Calculated properties

Co3Fe4MnPt2 (Pm, no. 6) by DFT-PBE => mean bond length between the Co site and its 12 nearest neighbours 2.606 Å
4H-CSi, P63mc (form 2) before relaxation by DFT (LDA) => formation energy from the elements -0.28 eV atom⁻¹; vs experiment: formation enthalpy = -66.6 kJ/mol (4H)
In2S2Se (P-3m1, no. 164), in the unit cell of Sc2S2Se by PBE+D3(BJ) => mean nearest-neighbour distance 2.499 Å, mean bond length between the In site and its 4 nearest neighbours 2.525 Å
GePt4Si3 (R3m, no. 160) by PW91 (remark: doubtful: it includes the strain energy of another functional's geometry) => formation energy from the elements -0.44 eV atom⁻¹
rutile-type O2Si by SevenNet-0 (machine-learned potential) => V/N 8.0 A^3/atom; vs experiment: volume = 7.75 Å³/atom (diffraction)
Co3NiSn4 (R3, no. 146) by PET-OMat-S (machine-learned potential) => C44 42.42 GPa
MoNbW2 (Pm, no. 6) by PET-MAD-S 1.6 (machine-learned potential) => B_0 190 GPa
O6ReW (P4/mmm, no. 123), under 12 GPa pressure by DFT-PBEsol => length of lattice vector a 3.733 Å, c 7.468 Å, density ρ 7.436 g/cc, mean nearest-neighbour distance 1.860 Å, minimum distance from W to its nearest neighbors 1.866 Å, maximum distance from W to its first-shell neighbors 1.885 Å
1T-NbTe2 (P-3m1, no. 164) by DFT (LDA) => density of states within about 0.2 eV of the Fermi energy 0.673 states/eV per atom, Fermi-surface average of v_F 4.484 10⁵ m/s
InAlNSb (R3m) by DFT-PBE => V/N 22.3 A^3/atom
HfSe6Zr, 2D form, +2% in-plane biaxial strain by DFT-PBEsol (remark: doubtful) => VBM depth below vacuum 5.37 eV
NNb (P6_3mc, no. 186) by DFT-r2SCAN => lowest optical phonon frequency at Γ (imaginary shown as negative) 104.9 cm⁻¹